Ge1 Te4 Zr1 (space group Cmc2₁) by DFT-PBE -> lattice constant a 4.028 Å, lattice constant b 17.232 Å, lattice constant c 11.132 Å; vs expt.: a = 3.986, b = 15.95, c = 11.021 Å (orthorhombic layered, single crystal XRD, on the paper's own axes)
cubic double perovskite barium magnesium tungstate by r2SCAN0 -> electronic permittivity 3.86
Cs4 Ge1 P4 Se12 (space group Pca2₁) by DFT-PBE (remark: it relaxed far from the starting structure) -> volume 36.4 Å³ per atom; vs expt.: volume = 32.01 Å³/atom (293 K, diffraction)
TiAl3-type TaPd₃ by SCAN -> volume 14.9 Å³ per atom; vs expt.: volume = 15.01 Å³/atom (diffraction)
rhombohedral BiI3 (space group R-3) by PBE+D3 -> calculated band gap 2.36 eV; vs expt.: optical gap = 2.06 eV (the lowest bright exciton, at 50 K, by optical reflectance, on a single crystal)
Ba2 Cl1 Cs1 S4 Sn1 (space group P2₁/c) by DFT-HSE06 -> formation energy -1.71 eV per atom
As1 Cu4 K1 S4 (space group P2₁) by optB88-vdW -> formation energy -0.44 eV per atom
Ge1 In2 Li2 S6 (space group Cc) by B3LYP -> formation energy -0.92 eV per atom